Q: What does DFT (r2SCAN) give for In2Ge3Te3O18 (#155)?
A: The volume is 11.9 Å³/atom.

Q: What does r²SCAN+rVV10 give for CsS3 (P-1)?
A: The volume is 30.1 Å³/atom.
In the lab, it shows a volume of 30.64 Å³/atom (diffraction).

Task: estimate the r²SCAN+rVV10 result for RaSrSbH (#129).
Answer: volume 30.7 Å³/atom

Task: estimate the DFT (r2SCAN) result for InSnO3F (#84).
Answer: volume 16.0 Å³/atom

Q: What does r²SCAN+rVV10 give for PbSe3 (I4/mcm)?
A: The volume is 27.4 Å³/atom.

Q: What does r²SCAN+rVV10 give for Nb3Sn7 (#2)?
A: The volume is 23.3 Å³/atom.

Q: What does DFT (r2SCAN) give for gadolinium monophosphide (#225)?
A: The volume is 23.7 Å³/atom.

Task: estimate the DFT (r2SCAN) result for TiPtH (#129).
Answer: volume 11.3 Å³/atom

Q: What does DFT (r2SCAN) give for La2O2(SO4) (C2/c)?
A: The volume is 13.8 Å³/atom.

Task: estimate the r²SCAN+rVV10 result for CaMg2Cl6 (#148).
Answer: volume 23.9 Å³/atom

Q: What does r²SCAN+D4 give for YBiO2Cl2 (Imma)?
A: The volume is 17.7 Å³/atom.

Task: estimate the r²SCAN+rVV10 result for Cu4ZrS4 (P-43m).
Answer: volume 18.1 Å³/atom

Task: estimate the DFT (r2SCAN) result for YTh3O4Te4 (#99) (NM calculation).
Answer: volume 22.4 Å³/atom

Task: estimate the r²SCAN+rVV10 result for AcThSi4 (#191).
Answer: volume 21.8 Å³/atom

Task: estimate the DFT (r2SCAN) result for PdAuZnGa (#129).
Answer: volume 15.2 Å³/atom

Q: What does DFT (r2SCAN) give for K3Br2Cl (#139)?
A: The volume is 34.4 Å³/atom.